When InLaSe<sub>3</sub> [P2<sub>1</sub>/m] is calculated with r2SCAN+rVV10, the cell volume per atom is 25.6 Å³ per atom. When Mo<sub>2</sub>TaC<sub>2</sub> [P-3m1] (compare: mixture) is calculated with BEEF-vdW, the E<sub>f</sub> (BEEF-vdW) is -0.295 eV atom⁻¹, the standard deviation σ<sub>BEEF</sub> of the formation energy E<sub>f</sub> is 0.155 eV atom⁻¹, the spread in the energy relative to the mixture of competing phases is 6 meV atom⁻¹ and the ensemble fraction with E < E(competing-phase mixture) is 39 %. We ran r2SCAN on V<sub>3</sub>BO [Cmcm] and found that its modulus of rigidity (G) is 144 GPa and its elastic modulus is 356 GPa. We ran r2SCAN on RuFeVSi [F-43m] and found that its crystallographic density D<sub>x</sub> is 8.04 g/cm^3, its decomposition energy ΔE<sub>d</sub> (compound minus competing phases) is 38 meV atom⁻¹, its cohesion energy is 5.54 eV atom⁻¹ and its DOS at E<sub>F</sub> is 0.50 per eV per atom. We ran r2SCAN on Ca3Mg2As2S2 [P-3m1] and found that its net magnetic moment μ is 0.00 μB/atom. When HfMnBi<sub>2</sub>S<sub>6</sub> [Pbcn] is calculated with r2SCAN+rVV10, the crystallographic density D<sub>x</sub> is 6.34 g/cm^3, the decomposition energy ΔE<sub>d</sub> (compound minus competing phases) is 20 meV atom⁻¹ and the cohesion energy is 4.34 eV atom⁻¹. When NiMgBO<sub>4</sub> [Pnma] is calculated with r2SCAN+U, the modulus of rigidity (G) is 97 GPa and the elastic modulus is 244 GPa. When CoMg<sub>2</sub>Se<sub>3</sub> [Cm] is calculated with r2SCAN+rVV10, the net magnetic moment μ is 0.00 μB/atom. When GaTl<sub>3</sub>Sb<sub>4</sub> [Cm] is calculated with r2SCAN+rVV10, the formation energy is 0.02 eV atom⁻¹. We ran r2SCAN on Ag<sub>2</sub>CoSO<sub>4</sub>F<sub>3</sub> [P1] and found that its maximum magnetic moment on an individual atom is 2.94 μB, its saturation magnetic polarisation J<sub>s</sub> is 0.00 T and its energy advantage of parallel spin alignment over the best alternative arrangement is -13 meV per magnetic atom. When KCoO2 [I-42d] is calculated with r2SCAN+U, the net magnetic moment μ is 0.00 μB/atom. When V<sub>3</sub>O<sub>4</sub> [C2/c] is calculated with r2SCAN+U, the cell volume per atom is 10.9 Å³ per atom. When Ta<sub>2</sub>NdRbO<sub>6</sub> [P2<sub>1</sub>/c] is calculated with r2SCAN, the formation energy is -2.90 eV atom⁻¹. We ran r2SCAN on L12 GaFe<sub>3</sub> and found that its bulk modulus B is 175 GPa. When VTiAgO<sub>5</sub> [Pmn2<sub>1</sub>] is calculated with r2SCAN, the cell volume per atom is 12.6 Å³ per atom. When Al<sub>3</sub>SrGe<sub>2</sub> [P-3m1] is calculated with r2SCAN, the net magnetic moment μ is 0.00 μB/atom. We ran r2SCAN+U on WMnCa<sub>2</sub>O<sub>6</sub> [P2<sub>1</sub>/c] and found that its net magnetic moment μ is 0.00 μB/atom. When Cr<sub>2</sub>GaNaO<sub>4</sub> [R3m] is calculated with r2SCAN+U, the formation energy is -2.06 eV atom⁻¹. We ran r2SCAN+rVV10 on Pb<sub>3</sub>TlO<sub>3</sub>F [Pm] and found that its cell volume per atom is 19.7 Å³ per atom. When Cu<sub>2</sub>SrBaS<sub>3</sub> [P2<sub>1</sub>2<sub>1</sub>2<sub>1</sub>] is calculated with r2SCAN, the formation energy is -1.47 eV atom⁻¹. We ran band alignment in DD-RSH-CAM (as a correction to r2SCAN) on the (110) surface of Ir2WO6 [Pna21] (against: water) and found that its height of the DD-RSH-CAM conduction band edge above the water reduction level at pH 7 is -0.53 eV, its DD-RSH-CAM band-edge overpotential available for oxygen evolution at pH 7 is 0.49 eV and its limiting driving force for water splitting at pH 7 (DD-RSH-CAM) is -0.53 eV. When PtHf<sub>4</sub>Si<sub>5</sub> [P4<sub>2</sub>/nmc] is calculated with r2SCAN, the crystallographic density D<sub>x</sub> is 10.44 g/cm^3, the decomposition energy ΔE<sub>d</sub> (compound minus competing phases) is 177 meV atom⁻¹, the cohesion energy is 6.13 eV atom⁻¹ and the DOS at E<sub>F</sub> is 0.63 per eV per atom. We ran r2SCAN+rVV10 on Ti2SeS2 [Cc] and found that its calculated energy gap is 0.00 eV. We ran r2SCAN on PtPdFe [Cmmm] and found that its formation energy is -0.25 eV atom⁻¹. In the lab, MoLa2LiO6 (P21/c) shows a volume of 12.54 Å³/atom (295 K, diffraction). When double perovskite MoLa<sub>2</sub>LiO<sub>6</sub> is calculated with HSE06, the cell volume per atom is 12.6 Å³ per atom. We ran r2SCAN on ZnCo [P4/nmm] and found that its formation energy is 0.00 eV atom⁻¹. We ran r2SCAN on Pt<sub>2</sub>Ni<sub>3</sub>O<sub>7</sub> [P-1] and found that its cell volume per atom is 11.0 Å³ per atom. We ran r2SCAN on Sn<sub>2</sub>WTi [C2/m] and found that its crystallographic density D<sub>x</sub> is 9.22 g/cm^3, its decomposition energy ΔE<sub>d</sub> (compound minus competing phases) is 51 meV atom⁻¹, its cohesion energy is 4.93 eV atom⁻¹ and its DOS at E<sub>F</sub> is 0.41 per eV per atom. We ran r2SCAN on LaAg5In2 [Pm] and found that its net magnetic moment μ is 0.00 μB/atom. When Cd<sub>3</sub>HgTl<sub>2</sub>Te<sub>5</sub> [Cm] is calculated with r2SCAN+rVV10, the bulk modulus B is 36 GPa. When Ga<sub>3</sub>Ni<sub>6</sub>GeAs<sub>2</sub> [Pmn2<sub>1</sub>] is calculated with r2SCAN, the decomposition energy ΔE<sub>d</sub> (compound minus competing phases) is 31 meV atom⁻¹ and the DOS at E<sub>F</sub> is 0.30 per eV per atom. When YSrO<sub>2</sub> [Fd-3m] is calculated with r2SCAN, the crystallographic density D<sub>x</sub> is 5.70 g/cm^3, the decomposition energy ΔE<sub>d</sub> (compound minus competing phases) is 184 meV atom⁻¹, the cohesion energy is 5.89 eV atom⁻¹ and the DOS at E<sub>F</sub> is 0.28 per eV per atom.